Simulation summary

Crystal	Space group	System	Theory	Remark	Result	observed
β-tin monosulfide	-	-	HSEsol	-	calculated electronic band gap 0.51 eV	SnS (α, herzenbergite): band gap = 1.1 eV (bulk)
MgHf2B6	P6/mmm	on the lattice of MgTi2B6	DFT (PBEsol)	-	calculated electronic band gap 0.00 eV	-
Cu2F6Rh	R-3, No. 148	-	r2SCAN+D3(BJ)	-	volume per atom 13.2 A^3/atom	-
BiK2Se6Ta	R3, No. 146	-	DFT-LDA	doubtful: it includes the strain energy of another functional's geometry	E_form -0.56 eV atom⁻¹	-
vanadium	Pm-3n, No. 223	-	r2SCAN meta-GGA	-	mean density of states in a window of roughly ±0.2 eV centred on EF 1.146 states/eV per atom	-
Mg2N3W	C2/c, No. 15	-	DFT (PBEsol)	-	wavenumber of the lowest-lying optical phonon at the Brillouin zone centre (negative if imaginary) -78.15 cm-1	-
tungsten trioxide	Pbcn, No. 60	at 12 gigapascals	r2SCAN+SOC	-	effective mass of electrons 0.48 m_0	WO3 (P21/c) at ambient pressure: electron mass = 0.9 m_e (298 K, approximate value)
BaNiCu2	R-3m	-	r2SCAN+rVV10	-	mean density of states in a window of roughly ±0.2 eV centred on EF 0.552 states/eV per atom; average vF 4.686 10⁵ m/s	-
CoCuS4Sn	Imma, No. 74	-	DFT (PBEsol)	-	E_form -0.46 eV atom⁻¹	-
Hg3Cu7	C2/m	-1.5% uniaxial strain along [001]	DFT (PBEsol)	-	calculated electronic band gap 0.00 eV	-
Al7Nb2Ni2Ta	Cm, No. 8	-	WC	-	calculated electronic band gap 0.00 eV	-
CNTiZr	P4mm, No. 99	-	PET-OMat-S (machine-learned potential)	-	C44 147.2 GPa; νH 0.221; polycrystalline longitudinal sound velocity 8.605 km s⁻¹; polycrystalline transverse sound velocity 5.153 km s⁻¹; Debye characteristic temperature from elastic data 754.7 K	CNTiZr (alloy, Fm-3m): Poisson's ratio = 0.21 (sound velocity)
ZrTiSn2Se2	P4mm	-	HSE06 hybrid DFT	-	calculated electronic band gap 0.00 eV	-
BC5Cl2MnO5	Fdd2, No. 43	at 3 gigapascals	r2SCAN+rVV10	-	calculated lowest direct band-gap energy E_dir 3.976 eV	-
S2Sb2Se	-	2D sheet, +3% equibiaxial in-plane strain	LAK	-	effective mass of electrons 0.27 m_0	-
Ba2BiPt4Sn3	P-4m2, No. 115	-	HISS	-	calculated electronic band gap 0.00 eV	-